Computed values

With DFT (r2SCAN), we obtain for Ba2Ti3SnO9 [#25] a cell volume per atom of 13.2 A^3/atom.
With r2SCAN+rVV10, we obtain for BeB2S4 [I-4] a cell volume per atom of 14.0 A^3/atom.
With hybrid DFT (HSE06), we obtain for TiSe [P63mc] a cell volume per atom of 25.1 A^3/atom. Measurements on TiSe (P63/mmc) find a volume of 17.06 Å³/atom (diffraction).
With DFT (r2SCAN), we obtain for NaLiSi12C12 [P3m1] a cell volume per atom of 11.1 A^3/atom.
Calculations on AlSi2C4P [#121] with hybrid DFT (HSE06) yield a cell volume per atom of 10.3 A^3/atom.
Calculations on AgRh2Ir3Sb4Te2Se6 [#147] with DFT-LDA yield a cell volume per atom of 20.1 A^3/atom.
With DFT (r2SCAN), we obtain for lithium phosphide [#225] a cell volume per atom of 13.1 A^3/atom. Measurements on Li3P (P63/mmc) find a volume of 14.63 Å³/atom (167 K, diffraction).
With r2SCAN+U, we obtain for TaMoO4 [#65] a cell volume per atom of 12.0 A^3/atom.
Calculations on Cu2HgO4 [#141] with r2SCAN+U yield a cell volume per atom of 12.4 A^3/atom.
Calculations on Al2Ti3O9 [C2/c] with DFT (r2SCAN) yield a cell volume per atom of 9.8 A^3/atom.
With r2SCAN+rVV10, we obtain for wurtzite-derived Mg2SbN3 a cell volume per atom of 13.4 A^3/atom.
With DFT (r2SCAN), we obtain for Na2W2O7 [P21] a cell volume per atom of 12.4 A^3/atom. In the lab, Na2W2O7 (Cmce) shows a volume of 14.36 Å³/atom (diffraction).